First-principles data

Q: What does MACE-MPA-0+D3(BJ) (machine-learned potential) give for I_{Br}^{×} (site 1 of 2) in PtBr2I2 in P-1 (30-atom simulation cell, with respect to the elemental phases)?
A: The formation energy is 0.14 eV.

Q: What does optB86b-vdW give for the AcHO2(100) surface in P2_1 (slab thickness = 12.7 Å)?
A: The electron affinity (EA) is 1.79 eV.

Task: estimate the DFT (LDA) result for a (001) film of RbAgS3 (about 10 Å thick (on the ordered crystal's own axes), with Te for the outermost S).
Answer: VBM depth below vacuum 4.92 eV

Q: What does DFT-PBEsol give for a neutral Ga vacancy in Y2GaSnGe in P21/m (30-atom cell)?
A: The average outward displacement of the defect's nearest neighbors is -0.015 Å and the maximum displacement of a host atom from its unrelaxed position is 0.213 Å.

Task: estimate the DFT (r2SCAN) result for the (10-11) surface of Ba2SeH2 in P-3m1 (17.3 Å film).
Answer: VBM depth below vacuum 2.98 eV

Q: What does hybrid DFT (HSE06) give for the SrMgSn(100) surface in Pnma (slab thickness = 4.0 Å) (remark: doubtful)?
A: The work function is 3.17 eV.

Task: estimate the G0W0+BSE result for LiAlSi2O6 in C222.
Answer: E_b^exc of the direct-exciton ground state 1.222 eV, excitation energy of the lowest-lying bright excitonic state 7.263 eV and refractive index at 589 nm including excitonic effects 1.547
In experiments on LiAlSi2O6 (spodumene, C2/c), the refractive index is 1.66 (at 589 nm, approximate average for gem material).

Task: estimate the rev-vdW-DF2 result for the Ta3GeSi5(001) surface in C2 (slab thickness = 13.2 Å) (remark: doubtful: it includes the strain energy of another functional's geometry).
Answer: E_surf 2.62 J/m²

Task: estimate the HISS result for Mo6PtAl in P-4m2.
Answer: mean density of states in a window of roughly ±0.4 eV centred on E_F 0.575 states/eV per atom

Task: estimate the DFT-PBEsol result for ZrTiNb2N4 in P3m1.
Answer: wavenumber of the lowest-lying optical phonon at the Brillouin zone centre (negative if imaginary) 108.5 cm⁻¹

Task: estimate the hybrid DFT (HSE06) result for the Pd5Au2Te(100) surface in I4/mmm (slab thickness = 6.1 Å).
Answer: mean density of states in a window of roughly ±0.2 eV centred on E_F 0.412 states/eV per atom

Task: estimate the DFT (r2SCAN) result for the RuN2(100) surface in Pnnm (slab thickness = 4.1 Å).
Answer: work function 4.77 eV

Q: What does PBEsol+DMFT give for TaNb3Co8Ga4 in Pm-3m?
A: The largest lasting magnetic moment of any d shell in the paramagnetic regime is 0.523 Bohr magnetons, the largest unscreened (instantaneous) d-shell local moment is 1.694 Bohr magnetons and the quasiparticle mass enhancement is 1.936.

Q: What does HSE12s give for RbCrVCl6 in P312?
A: The largest atomic spin magnetic moment is 2.957 Bohr magnetons.

Q: What does EAM (force field) give for Ti2Cu3NiAl2 in Pn-3m?
A: The largest normal-mode wavenumber at the simulation cell's Brillouin-zone center is 299.8 cm⁻¹ and the excess enthalpy over a mechanical mixture of Fm-3m TiCu2Al and Fm-3m TiNi2Al is 0.864 meV atom⁻¹.

Q: What does DFT (r2SCAN) give for Ni_{Fe} in YFe2O4 in P2/m (1 out of 8) (remark: doubtful: the moment doesn't fit the electron count, so bands are partly filled on this k-mesh)?
A: The total magnetization of the cell is 3.619 Bohr magnetons and the largest atomic spin magnetic moment is 3.795 Bohr magnetons.

Task: estimate the DFT-PBEsol result for Cu substituting for Co in CoNi3Al4 in C2/m (1 in 4).
Answer: length of lattice vector a 5.704 Å, b-axis lattice constant 11.45 Å, lattice parameter c 2.869 Å, mean distance between the dopant and its 8 nearest neighbours 2.499 Å and relative change in mean atomic volume 0.728 %

Q: What does DFT (r2SCAN) give for Ta substituting for Nb in YNb2Pd9 in P4/mmm (1 in 8)?
A: The substitutional energy is -0.14 eV.

Task: estimate the BEEF-vdW result for Sb_{Sn} (site 5 of 7) in ordered Sn0.4375Ge0.375Si0.1875 in P3m1 (1 out of 21).
Answer: mean density of states in a window of roughly ±0.4 eV centred on E_F 0.203 states/eV per atom

Task: estimate the PET-OMAD-S (machine-learned potential) result for v_{Mo}^{×} (5-fold site) in Ta3WMo2N4 in P4mm (40-atom simulation cell, with respect to the elemental phases).
Answer: formation energy 0.78 eV

Q: What does HSE06+D3(BJ) give for S substituting for Se (next to 1 Bi and 2 Sb) in Bi3Sb3Se2Te7 in Cm (1 in 6)?
A: The substitutional energy is 0.02 eV.

Q: What does DFT (r2SCAN) give for NaPoSe2 in I4_1/amd?
A: The mean density of states in a window of roughly ±0.2 eV centred on E_F is 0.211 states/eV per atom.

Q: What does DFT (r2SCAN) give for the FeNi6(100) surface in I4/mmm (slab thickness = 4.9 Å) (remark: doubtful: the cells may differ in a second way, such as a distortion that only some of them made, so their differences needn't come from the stated change)?
A: The E_surf is 2.54 J/m².

Q: What does DFT (r2SCAN) give for the ordered Hf0.5Ti0.5N(001) surface in I4_1/amd (slab thickness = 8.7 Å)?
A: The work function is 2.14 eV.

Task: estimate the mBEEF result for a neutral Sc vacancy (site 2 of 4) in YScN2 in R3m (48-atom cell) (remark: doubtful: the moment doesn't fit the electron count, so bands are partly filled on this k-mesh).
Answer: total magnetization of the cell 2.342 Bohr magnetons and largest atomic spin magnetic moment 0.254 Bohr magnetons

Task: estimate the DFT (LDA) result for S_{Hg}^{×} (site 2 of 2) in CdHg3S2Te2 in Amm2 (32-atom simulation cell, with respect to the elemental phases) (remark: doubtful: it includes the strain energy of another functional's geometry).
Answer: formation energy 1.65 eV

Task: estimate the hybrid DFT (HSE06) result for a neutral Kr interstitial in K7TaAs4 in Pmn21 (24-atom cell).
Answer: calculated largest E_g near the Fermi energy 1.943 eV and calculated gap between the highest occupied and lowest unoccupied levels 1.943 eV
When undoped K7TaAs4 (Pmn21) is measured, the band gap is 1.8 eV.

Q: What does DFT (r2SCAN) give for Cr2Pd2AgAu3 in Fmmm?
A: The Ag–neighbour distance averaged over the 12 closest atoms is 2.838 Å.

Q: What does DFT (LDA) give for the K2CdCl4(100) surface in C2/m (slab thickness = 17.2 Å) (remark: doubtful: it includes the strain energy of another functional's geometry)?
A: The E_surf is 0.21 J/m².

Task: estimate the DFT (r2SCAN) result for a neutral Ni vacancy (site 1 of 3) in CoPtNi3Al3 in Pm (24-atom cell).
Answer: mean density of states in a window of roughly ±0.4 eV centred on E_F 0.577 states/eV per atom

Task: estimate the rVV10 result for a neutral Br vacancy (site 3 of 4) in MoBr3 in Pmmn (32-atom cell).
Answer: average outward displacement of the defect's nearest neighbors -0.028 Å and maximum displacement of a host atom from its unrelaxed position 0.242 Å

Q: What does EV93 give for the Ca2ZnO3(110) surface in Cmc2_1 (slab thickness = 11.2 Å) (remark: doubtful: the cells may differ in a second way, such as a distortion that only some of them made, so their differences needn't come from the stated change)?
A: The electron affinity (EA) is 1.81 eV.